Computed values

With DFT (PBEsol), we obtain for Nb2CSb MAX phase a cell volume per atom of 15.5 A^3/atom. Calculations on orthorhombic Be2SiCN4 in I212121 with rMS-RPBEl yield a cell volume per atom of 7.6 A^3/atom. Calculations on monoclinic TaNb2N3 in Cm with BEEF-vdW yield a cell volume per atom of 11.0 A^3/atom. Calculations on tetragonal RbMgAgTe2 in I-4m2 with DFT (PBEsol) yield a cell volume per atom of 30.7 A^3/atom. With DFT (PBEsol), we obtain for orthorhombic BaScAgSe3 in Cmcm a cell volume per atom of 24.4 A^3/atom. Calculations on orthorhombic BiPO4 in Cmcm with HSE06 hybrid DFT yield a cell volume per atom of 13.6 A^3/atom. In the lab, BiPO4 (P21/m) shows a volume of 13.44 Å³/atom (diffraction). With r²SCAN50, we obtain for rhombohedral GeSi3 in R3m a cell volume per atom of 20.1 A^3/atom. Calculations on Mn2B in I4/mcm with AM05 yield a cell volume per atom of 8.5 A^3/atom. In the lab, Mn2B (I4/mcm) shows a volume of 9.29 Å³/atom (diffraction). With DFT (PBEsol), we obtain for monoclinic Zn3STe2 in Cc a cell volume per atom of 24.7 A^3/atom. Calculations on hexagonal MgZnO2 in P63mc (at p = 3 GPa) with r2SCAN meta-GGA yield a cell volume per atom of 11.6 A^3/atom. Calculations on rock-salt PbSe with r2SCAN meta-GGA yield a cell volume per atom of 29.5 A^3/atom. Experimentally, PbSe (Fm-3m) has a volume of 28.67 Å³/atom (298 K, diffraction). Calculations on monoclinic MgAl2SeS3 in Cm with DFT-LDA yield a cell volume per atom of 21.6 A^3/atom. Calculations on orthorhombic Zr4RuCu in Cmmm ((100) in-plane biaxial strain of -0.5%) with r2SCAN meta-GGA yield a cell volume per atom of 19.1 A^3/atom. With AM05, we obtain for AlAgZn in P-6m2 a cell volume per atom of 16.0 A^3/atom. With HSE06 hybrid DFT, we obtain for rhombohedral Na2HfSO6 in R-3 a cell volume per atom of 10.0 A^3/atom. Calculations on tetragonal Ti2Rh2AsP in P-4m2 with PET-OMAD-S (machine-learned potential) yield a cell volume per atom of 15.9 A^3/atom. Calculations on tetragonal MgGa2SnN4 in I-42m with HSE06 hybrid DFT yield a cell volume per atom of 12.5 A^3/atom. Calculations on In3Ga2Al2As7 in R3m with r2SCAN meta-GGA yield a cell volume per atom of 25.2 A^3/atom. With HSE06 hybrid DFT, we obtain for tetragonal Ag2GaAlSe4 in I-42m a cell volume per atom of 24.9 A^3/atom. With r2SCAN meta-GGA, we obtain for orthorhombic HfZrTi2Ta4Ge4 in Amm2 (at p = 4 GPa) a cell volume per atom of 17.4 A^3/atom. With r2SCAN meta-GGA, we obtain for NaHgI3 in C2/m a cell volume per atom of 40.6 A^3/atom. With r2SCAN meta-GGA, we obtain for orthorhombic HfZr3CN2 in Imm2 a cell volume per atom of 14.0 A^3/atom. Calculations on tetragonal Si5C3Ge2 in I-4m2 ((001) in-plane biaxial strain of -1.6%) with r²SCAN-L yield a cell volume per atom of 13.8 A^3/atom. Calculations on tetragonal Rb2ZrClI5 in I4mm with PET-MAD-S 1.6 (machine-learned potential) yield a cell volume per atom of 41.9 A^3/atom.